alpha-Al4SiC4
functional: HSE06
computed band gap: 1.93 eV
expt.: band gap = 2.5 eV (hexagonal wurtzite-type Al4SiC4, phase modulated spectroscopic ellipsometry)

CaZn2As2 (P-3m1)
functional: HSE06
computed band gap: 1.30 eV

defect chalcopyrite Ga2MnSe4
functional: HSE06
computed band gap: 2.70 eV
expt.: band gap = 2.5 eV (single crystal, 298 K, optical absorption edge)

VZr11O24 (P1, No. 1)
functional: HSE06
computed band gap: 3.43 eV

NbHf7O16 (P1, No. 1)
functional: HSE06
computed band gap: 1.81 eV

YAs15O24 (Pm, No. 6)
functional: G0W0 with spin-orbit coupling
computed band gap: 4.51 eV

1T-HfS2 (P-3m1)
functional: DD-RSH-CAM with spin-orbit coupling
computed band gap: 2.07 eV
expt.: band gap = 2.01 eV (CdI2-type layered hexagonal, single crystal, 300 K, optical absorption)

ZnBa4Si3 (Amm2, No. 38)
functional: r2SCAN
computed band gap: 0.00 eV

ZrSrSi2O7 (P2_1/c, No. 14)
functional: HSE06
computed band gap: 6.76 eV

K2Ag2SnSe4 (P2/c)
functional: DD-RSH-CAM with spin-orbit coupling
computed band gap: 2.31 eV
expt.: K2Ag2SnSe4 (monoclinic): band gap = 1.8 eV (single crystal)

Ta3Nb5 (P4/mmm)
functional: r2SCAN
computed band gap: 0.00 eV

In4ZnP4S (R3m, No. 160)
functional: r2SCAN
computed band gap: 0.98 eV

orthorhombic InS (Pnnm)
functional: an optimally tuned hybrid with spin-orbit coupling
computed band gap: 1.92 eV
expt.: band gap = 2.07 eV (orthorhombic, 4.2 K)

Ba24Nb15VO64 (R3m)
functional: r2SCAN
computed band gap: 4.52 eV

ordered Sc0.5Ga0.5N (Pna2_1, No. 33)
functional: DD-r2SCANH with spin-orbit coupling
computed band gap: 4.92 eV

Cu2HfTe3 (C2/m)
functional: HSE06 with spin-orbit coupling
computed band gap: 0.32 eV

GaNaCl4 (P2_12_12_1, No. 19)
functional: HSE06
computed band gap: 5.89 eV

CaRb2Br4 (I4/mmm, No. 139)
functional: HSE06
computed band gap: 5.33 eV

monoclinic NbAlO4 (C2/m, No. 12)
functional: DD-RSH-CAM with spin-orbit coupling
computed band gap: 6.64 eV

Ga2Ca3O6 (P2_1/c, No. 14)
functional: HSE06
computed band gap: 4.78 eV

BeAg2SiSe4 (I-4, No. 82)
functional: DD-RSH-CAM with spin-orbit coupling
computed band gap: 2.86 eV

KPdSn2 (Cmcm)
functional: r2SCAN
computed band gap: 0.00 eV

NiZnGa (Pnma)
functional: r2SCAN
computed band gap: 0.00 eV

BaSCNCl (P2_1/m, No. 11)
functional: HSE06
computed band gap: 5.34 eV

GaCaO2Cl (C2/m, No. 12)
functional: DD-r2SCANH with spin-orbit coupling
computed band gap: 7.23 eV

Si2BP (Pca21)
functional: r2SCAN
computed band gap: 0.00 eV

Al4Sb3N (P-43m, No. 215)
functional: HSE06
computed band gap: 0.00 eV

Mo2In18SeO36 (P-3, No. 147)
functional: HSE06
computed band gap: 3.29 eV

Ga4NdLa3O12 (Pm, No. 6)
functional: HSE06
remark: 4f levels left out
computed band gap: 5.47 eV

PdCs2C2 (P-3m1, No. 164)
functional: HSE06
computed band gap: 2.59 eV

ScAsS (Pnma, No. 62)
functional: r2SCAN+rVV10
computed band gap: 0.00 eV

Ti2NbC2 (C2/m)
functional: r2SCAN
computed band gap: 0.00 eV